Within LDA, AuPt3 (space group #65) (remark: doubtful) is found to have a mean carrier speed at the Fermi energy of 3.812 10⁵ m/s.
ScZrRuAu (space group P4mm) (on the lattice of ScZrRuRh) was studied in PBEsol (remark: doubtful), where its mean carrier speed at the Fermi energy equals 4.221 10⁵ m/s.
GaRhV2 (space group #123) was studied in WC (remark: doubtful), where its mean carrier speed at the Fermi energy equals 3.022 10⁵ m/s.
hcp gold was studied in BLYP (remark: doubtful), where its mean carrier speed at the Fermi energy equals 13.49 10⁵ m/s.
Within PBEsol, GaInZn2 (space group #123) (remark: doubtful) is found to have a mean carrier speed at the Fermi energy of 11.16 10⁵ m/s.
ScLaS2 (space group #160) (in the LaYS2 lattice) was studied in LDA (VWN) (remark: doubtful), where its mean carrier speed at the Fermi energy equals 2.855 10⁵ m/s.
1T-palladium diselenide (space group #164) (at a pressure of 5 GPa) was studied in HSE12s (remark: doubtful), where its mean carrier speed at the Fermi energy equals 5.952 10⁵ m/s.
Within rSCAN, InAgTiZr (space group #99) (in the ZrTiCuIn lattice) (remark: doubtful) is found to have a mean carrier speed at the Fermi energy of 3.408 10⁵ m/s.
Within TPSS, Ag2YSr (space group #123) is found to have a mean carrier speed at the Fermi energy of 4.402 10⁵ m/s.
PtAg3 (space group Pm-3m) (at 4 GPa) was studied in SCAN, where its mean carrier speed at the Fermi energy equals 9.168 10⁵ m/s.
CuAgLaY (space group #216) was studied in LDA (remark: doubtful), where its mean carrier speed at the Fermi energy equals 3.268 10⁵ m/s.
Within HISS, CaCuB (space group P-6m2) (remark: doubtful) is found to have a mean carrier speed at the Fermi energy of 6.647 10⁵ m/s.
ZrSe (space group #129) (in the ZrS lattice) was studied in r2SCAN (remark: doubtful), where its mean carrier speed at the Fermi energy equals 4.289 10⁵ m/s.
Within PBEsol, SnInSb (space group #156) (uniaxial strain ∥ [0001]: -0.75%) (remark: doubtful) is found to have a mean carrier speed at the Fermi energy of 8.543 10⁵ m/s.
Within r2SCAN, ZnRuZr2 (space group #123) (remark: doubtful) is found to have a mean carrier speed at the Fermi energy of 3.628 10⁵ m/s.
CoLuC2 (space group #38) (applied [001]–[010] shear of +1.5%) was studied in LDA (remark: doubtful), where its mean carrier speed at the Fermi energy equals 2.514 10⁵ m/s.
Within PBEsol, CdMg (space group #123) (in the PdCd lattice) (remark: doubtful) is found to have a mean carrier speed at the Fermi energy of 12.28 10⁵ m/s.
Pt2YCa (space group #123) (uniaxial strain ∥ [001]: +1.5%) was studied in MS0 (remark: doubtful), where its mean carrier speed at the Fermi energy equals 6.921 10⁵ m/s.
Within LDA, InPd2 (space group #160) (remark: doubtful) is found to have a mean carrier speed at the Fermi energy of 6.244 10⁵ m/s.
bcc vanadium (uniaxial strain ∥ [111]: +1.5%) was studied in TASK, where its mean carrier speed at the Fermi energy equals 4.287 10⁵ m/s, its polarization-averaged intraband plasma energy equals 8.358 eV, its free-carrier plasma energy in the ab plane equals 8.309 eV, its Drude plasma frequency for light polarized along c equals 8.457 eV, its ⟨ρλ⟩ (orientational average) equals 3.538 10⁻¹⁶ Ω m² and its bulk resistivity × MFP, basal plane equals 3.604 10⁻¹⁶ Ω m². As measured, unstrained V (Im-3m) has a plasma energy of 4.92 eV (from infrared Drude fit, optical) and a plasma energy of 4.9 eV (295 K, Drude fit).
Within PBEsol, LiIr3 (space group #123) is found to have a mean carrier speed at the Fermi energy of 4.893 10⁵ m/s, a GH of 95.14 GPa, a Young's modulus (Voigt–Reuss–Hill average) of 226.2 GPa, an elastic stiffness c11 of 512.6 GPa, an elastic stiffness c12 of 74.06 GPa and an elastic stiffness c13 of 106.8 GPa.
Within HSE06, MoInZn2 (space group P4/mmm) (remark: doubtful) is found to have a mean carrier speed at the Fermi energy of 6.067 10⁵ m/s.
Within PBEsol, Ir3Rh (space group Pm-3m) (remark: doubtful) is found to have a mean carrier speed at the Fermi energy of 5.760 10⁵ m/s.
NiPtCu2 (space group #47) was studied in LDA, where its mean carrier speed at the Fermi energy equals 2.582 10⁵ m/s.